| Compound | Symmetry | System | experimental value | Functional | Remark | Calculated E_gap [eV] |
|---|---|---|---|---|---|---|
| Ta2O5 | Pmmn | - | Ta2O5 (phase not stated): band gap 4.0 eV (n-type) | HSE06@PBE | - | 4.09 |
| Al₂PCl₂Br | P2/m | applied [001]–[010] shear of +4.5% | - | HSEsol | doubtful: the cell may not be fully relaxed | 2.66 |
| SiO2 | P6222 | +2% biaxial strain in the (11-20) plane | unstrained SiO2 (phase not stated): band gap 9.1 eV (298 K) | HSE06@PBE | - | 7.37 |
| TiTaMo | Imma | +5.4% shear strain between [100] and [001] | - | r2SCAN+rVV10 | - | 0.00 |
| NaBiS₂ (sodium bismuth sulfide) | P4/mmm | - | NaBiS2 (alloy, Fm-3m): band gap 1.4 eV (nanostructure, optical absorption) | DFT-LDA | - | 0.00 |
| InGaSeTe | P6̄m2 | +1.2% axial strain in the [112̄0] direction | - | r2SCAN+rVV10 | doubtful: the gap is so narrow that the bands may be crossed or inverted | 0.11 |
| LaScAl₂O₆ | P4/mmm | - | - | DFT (PBE) | - | 1.95 |
| Pd3Nb2S8 | Pbam | -2.25% biaxial strain in the (001) plane, other dimensions held | - | DFT (PBE) | - | 0.57 |